Computed values

We ran r2SCAN on GaNaAsH (P63mc) and found that its mean atomic volume is 18.5 Å^3/atom.
When rutile TiO2 (P42/mnm) is calculated with LDA, the mean atomic volume is 10.1 Å^3/atom. Measurements on TiO2 (P42/mnm) find a volume of 10.38 Å³/atom (diffraction).